compound; symmetry; system; theory; remark; calculated smallest direct gap [eV]; experiment
Pb2STe; R-3m, rhombohedral; -; PBE0; -; 1.495; -
sulvanite-type TaCu3Se4; -; -; DFT (PBEsol); -; 1.957; -
Sc2SnSe4; -; sheet; hybrid DFT (HSE06); -; 1.306; -
BiSbTe3; -; sheet; GLLB-SC; -; 1.626; -
HfGeW2O10; Pmm2, orthorhombic; -; DFT (PBEsol); doubtful: the gap is so narrow that the bands may be crossed or inverted; 0.277; -
AlInO3; P6_3/mmc, hexagonal; -0.5% biaxial strain in the (0001) plane; GW (G0W0 from PBE); -; 4.496; -
Lu2Si2O7; Fd-3m; +1% uniaxial strain along [110], other dimensions held; DFT (r2SCAN); -; 5.860; unstrained Lu2Si2O7 (C2/m): optical gap 7.15 eV (10 K, exciton peak in synchrotron VUV luminescence excitation)
spinel CdLu2S4; -; -; hybrid DFT (HSE06); -; 2.216; band gap 2.5 eV (powder, 300 K, optical)
Ge3Si; C2/m; +2% uniaxial strain along [001]; DFT (PBEsol); -; 0.195; -
Zn2SO4; P2/c, monoclinic; -1.5% biaxial strain in the (001) plane; PBE+D3(BJ); -; 3.194; -
cubic perovskite ZrPbO3; -; -; HSE06@PBE; -; 3.478; -
ZnCd2MgS4; P3m1, trigonal; -0.8% uniaxial strain along [11-20]; HSE06@PBE; -; 2.396; -